| Compound | Symmetry | System | Method | Remark | Result | experimental value |
|---|---|---|---|---|---|---|
| BaNdO(BO$_{3}$) | P-62m | - | PBE0 | 4f levels left out | calculated least direct gap 5.66 eV | - |
| LiI | P63mc | - | HSE | - | calculated band gap 5.48 eV | LiI (P63mc): optical gap = 6.12 eV (film, exciton spectrum) |
| Fe2NiRh | I4/mmm | - | r²SCAN | - | net moment 1.98 μB/atom | - |
| KAlSiTe$_{4}$ | P4/nbm | - | r2SCAN+rVV10 | - | density 4.10 g/cm³; energy above competing phases -3 meV/atom; cohesive energy 3.37 eV/atom | - |
| Eu$_{2}$SnF$_{6}$ | I4/mmm | - | r2SCAN+rVV10 | - | density 6.15 g/cm³; cohesive energy 5.04 eV/atom; states at Fermi level 0.37 per eV per atom | - |
| low-temperature covellite (CuS) | - | - | r2SCAN+rVV10 | - | lowest plasma frequency of any direction 1.42 eV; highest plasma frequency of any direction 4.13 eV; root-mean-square Fermi velocity 5.22 10⁵ m/s; resistivity times mean free path 21.7 10⁻¹⁶ Ω m²; resistivity times mean free path, along the best axis 15.2 10⁻¹⁶ Ω m²; resistivity times mean free path, along the worst axis 121.6 10⁻¹⁶ Ω m² | - |
| B2 NiAl | Pm-3m | - | r²SCAN | - | phonon-limited resistivity at 300 K along the best direction in r2SCAN 5.48 μΩ cm; ratio of the highest to the lowest resistivity by direction in r2SCAN 1; phonon-limited resistivity at 77 K by Ziman's formula 0.76 μΩ cm; rise of the phonon-limited resistivity with temperature at 300 K in r2SCAN 0.37 % per K; Drude lifetime of the electrons at 300 K in r2SCAN 16.8 fs; plasma energy in r2SCAN 7.30 eV | - |
| Ca$_{3}$Lu(BO$_{3}$)$_{3}$ | Ama2 | - | r²SCAN | - | energy of formation -3.17 eV/atom | - |
| NaGe$_{2}$N$_{3}$ | Cmc2$_{1}$ | - | r²SCAN | - | static permittivity 9.1 | - |
| SrPdP | P63/mmc | pair: P Pd | a learned potential, in random cells that it relaxed and DFT didn't | - | ordering energy by a learned potential, in cells that it relaxed and DFT didn't 207 meV per atom | - |
| GaGe$_{2}$Te | R3m | temperature: 300, doping: 20 | a constant relaxation time in r2SCAN | - | Seebeck coefficient with 10²⁰ electrons per cm³ at 300 K from the bands alone -69 μV/K; Seebeck coefficient with 10²⁰ holes per cm³ at 300 K from the bands alone 55 μV/K | - |
| MgBe2P2 | P-3m1 | - | r2SCAN+rVV10 | - | net moment 0.00 μB/atom | - |
| Ir$_{5}$Zn$_{2}$GeB$_{2}$ | P4/mbm | - | PBEsol, quasi-harmonic to first order | - | mean linear thermal expansion at 300 K by PBEsol 9.2 10⁻⁶/K; mean linear thermal expansion from 300 to 1000 K by PBEsol 9.8 10⁻⁶/K; mean Grüneisen parameter at 300 K by PBEsol 2.45; thermal pressure coefficient at 300 K by PBEsol 7.19 MPa/K | - |
| PbRu(CN)$_{4}$ | P2$_{1}$ | - | HSE | - | calculated least direct gap 2.91 eV | - |
| Ti$_{3}$Ag$_{3}$O | P4/mmm | - | r²SCAN | - | energy of formation -0.82 eV/atom | - |
| A15 Nb$_{3}$Al | Pm-3n | - | r²SCAN | - | bulk modulus 168 GPa | bulk modulus = 177 GPa (powder) |